DFT results

With LDA (VWN), we obtain for rhombohedral Bi2Te3 (bismuth telluride) (space group No. 166) a calculated band gap of 0.17 eV. When it is measured, the band gap is 0.13 eV (rhombohedral tetradymite, earlier experiments).

With r2SCAN+rVV10, we obtain for trigonal ReSSe (space group No. 164) ((0001) biaxial strain, ε = -2%) a density of states within about 0.2 eV of the Fermi level of 0.613 states/eV per atom.

With HSE06, we obtain for tetragonal Al2PSb (space group No. 115) (+2.4% uniaxial deformation along [100], cell otherwise fixed) a calculated smallest direct gap of 1.095 eV.

With MACE-MPA-0 (machine-learned potential), we obtain for monoclinic Rb6GaAlO6 (rubidium gallium aluminum oxide) (space group No. 8) ((001) biaxial strain, ε = -1.2%) an energy relative to the unstrained cell of 0.799 meV/atom and a mean in-plane stress, positive in tension of -0.511 GPa.

With MACE-MPA-0 (machine-learned potential), we obtain for rhombohedral Al2AsSb (space group No. 160) an elastic constant C44 of 24.63 GPa.

With PBEsol, we obtain for monoclinic Al2Ga3P4As (space group No. 8) (+3% strain applied along the [001] axis) a longest distance from P to its first shell of neighbours of 2.414 Å and a mean transverse strain of -0.553 %.

With PBEsol+SOC, we obtain for a 2D sheet of GaAlO3 (gallium aluminum oxide) a mean electron mass of 0.40 m_e.

With PBE, we obtain for hexagonal TaN (tantalum nitride) (space group No. 194) a lowest optical phonon at the zone centre (negative if imaginary) of 116.0 cm⁻¹.

Calculations on monoclinic In3AlAs4 (indium aluminum arsenide) (space group No. 8) with PBEsol yield a mean distance from the As site to its 4 nearest neighbours of 2.591 Å.

Calculations on tetragonal TiPbO3 (+4.5% strain applied along the [110] axis) with LDA yield a volume of 12.1 Å³/atom. In experiments on unstrained TiPbO3 (P4mm), the volume is 12.63 Å³/atom (diffraction).

With r²SCAN, we obtain for orthorhombic Sr4Fe6WO16 (strontium iron tungsten oxide) (space group No. 42) a largest spin moment on one atom of 3.950 μB.

Calculations on Cd2SnSe2Te (space group P3m1) (at 1.5 GPa) with r²SCAN yield a density of states within about 0.2 eV of the Fermi level of 0.110 states/eV per atom.

With PBE+D3(BJ), we obtain for tetragonal CuO4I (space group No. 121) (remark: doubtful) an energy of formation of -0.19 eV/atom.

Calculations on rhombohedral Al4PAs2Sb (space group No. 160) (+1% uniaxial deformation along [0001], cell otherwise fixed) with PBEsol (remark: without LO-TO splitting) yield a top optical phonon of 415 cm-1.

With PET-OMat-S (machine-learned potential), we obtain for monoclinic Ti2SiGe (space group No. 10) (-1.2% strain applied along the [100] axis) an energy relative to the unstrained cell of 0.838 meV/atom and a uniaxial stress, positive in tension of -1.495 GPa.

With PBE+D3(BJ), we obtain for trigonal AuCuSn2 intermetallic (space group No. 162) (+2.4% strain applied along the [1-100] axis) a calculated band gap of 0.00 eV.